Computed values

Ga₄Al₂P₅As (space group #8), -1% (001) biaxial strain | PET-MAD-S 1.6 (machine-learned potential) | volume 20 Å³/atom
KLaHf₂O₆ (space group #225), at 9 GPa | r²SCAN | volume 13 Å³/atom
Ti₃Ta₂Al₁₁ (space group #99) | PBEsol | formation energy -0.4 eV/atom
MgZnO2 (space group R-3m), -0.5% uniaxial strain along [11-20] | PBEsol | theoretical band gap 2.2 eV [measured: Mg0.5Zn0.5O (alloy): band gap = 4.5 eV (film, metastable solid solution)]
germanium selenide, isolated sheet, in-plane uniaxial ε = -1%, ⊥ shortest lattice translation | LDA | theoretical band gap 0.8 eV
TiSi2C3 (space group Imm2) | r2SCAN+rVV10 (remark: doubtful: it includes the strain energy of another functional's geometry) | formation energy 0.2 eV/atom
Ga₂AlN₃ (space group #186) | PBE | lowest optical phonon at the zone centre (negative if imaginary) 79.26 cm⁻¹ | mean electronic relative permittivity 5.445 | long-wavelength refractive index (mean over directions) 2.333 | birefringence (extraordinary less ordinary index) 0.036
4H-silver (space group #194), P63/mmc starting geometry | PBEsol | elastic Debye temperature 234.7 K [measured: Ag (phase not stated): Debye temperature = 216 K (from elastic constants, calculated from sound speed)]
rock-salt silver chloride (space group #225) | MACE-MPA-0 (machine-learned potential) (remark: without LO-TO splitting) | highest zone-center phonon 87 cm-1 [measured: highest zone-centre phonon = 119 cm⁻¹ (25 K, far-infrared reflection)]
In₂AuSb₃ (space group #44) | PET-OMat-S (machine-learned potential) | lowest optical phonon at the zone centre (negative if imaginary) 30.60 cm⁻¹
L10 NiCu (space group P4/mmm) | PBEsol | lattice constant a 2.467 Å | lattice constant c 3.548 Å | density 9.404 g/cm³ | mean distance to the nearest neighbour 2.467 Å | shortest distance from Ni to another atom 2.467 Å
Bi2RuFeO6 (space group R3), +1.5% uniaxial strain along [0001] | LDA | magnetic moment 0.4 μB/atom
InAl5N3As3 (space group P3m1), at 6 GPa | PBE+D3(BJ) | volume 15 Å³/atom
Ba₃BAsO₃ (space group #194) | HSE06@PBE | theoretical smallest direct gap 2.529 eV
VReS₃Se (space group #156) | optB88-vdW | magnetic moment 0.2 μB/atom
scandium oxide (space group #167) | PBEsol (remark: doubtful) | hole mass (harmonic mean over directions) 1.337 m_e
PbHfO₂S (space group #123), at 12 GPa | r²SCAN | electron effective mass 0.17 m_e
cubic barium zirconate, at 5 GPa | r²SCAN | bulk modulus 185 GPa
LiOsSn₂O₆ (space group #225) | PBE | density of states within about 0.2 eV of the Fermi level 0.314 states/eV per atom
WMoTe₄, isolated sheet, +2% uniaxial strain along the shortest lattice vector, other dimensions fixed | r²SCAN | energy relative to the unstrained cell 3.853 meV/atom | uniaxial stress, positive in tension 1.683 N/m
rock-salt scandium arsenide (space group #225) | PBE (remark: without LO-TO splitting) | highest zone-center phonon 233 cm-1
Pb₃CdSe₄ (space group #166) | PBE | theoretical band gap 0.4 eV
InGaSTe (space group Pm), +2.4% biaxial strain in the (001) plane, other dimensions held | PBE | energy relative to the unstrained cell 5.083 meV/atom | mean in-plane stress, positive in tension 1.195 GPa
AgBaLaTeO₆ (space group #216) | PBEsol | volume 14 Å³/atom
In2Ga2SSe3 (space group R3m), -0.8% biaxial strain in the (0001) plane | PBE+D3(BJ) | energy relative to the unstrained cell 1.063 meV/atom | mean in-plane stress, positive in tension -0.757 GPa
Ni₃Pb₂S₂ (space group #166), +2% (0001) biaxial strain | AM05+U | energy relative to the unstrained cell 3.928 meV/atom | mean in-plane stress, positive in tension 2.168 GPa
GaB₅As₆ (space group #25) | r²SCAN | density 5.279 g/cm³ | mean distance to the nearest neighbour 2.105 Å | lattice constant a 3.473 Å | lattice constant b 10.51 Å | lattice constant c 4.943 Å | mean distance from the B site to its 4 nearest neighbours 2.101 Å
TiVW (space group #74), lattice parameters set to ZrVW values | PBE | density of states within about 0.2 eV of the Fermi level 1.580 states/eV per atom
Ti2Ru3RhAl2 (space group P4/mmm), +2% biaxial strain in the (001) plane | r²SCAN | theoretical band gap 0.0 eV
Ca₆As₂Cl₃Br₃ (space group #115) | PET-OMAD-S (machine-learned potential) (remark: without LO-TO splitting) | highest zone-center phonon 236 cm-1
zinc-blende CdS (space group F-43m) | r2SCAN+D3(BJ) | volume 25 Å³/atom [measured: volume = 24.81 Å³/atom (diffraction)]
Bi2FeAlO6 (space group R3), +2.4% uniaxial strain along [1-100], other dimensions held | HSE06 (remark: not the ground state) | magnetic moment 0.5 μB/atom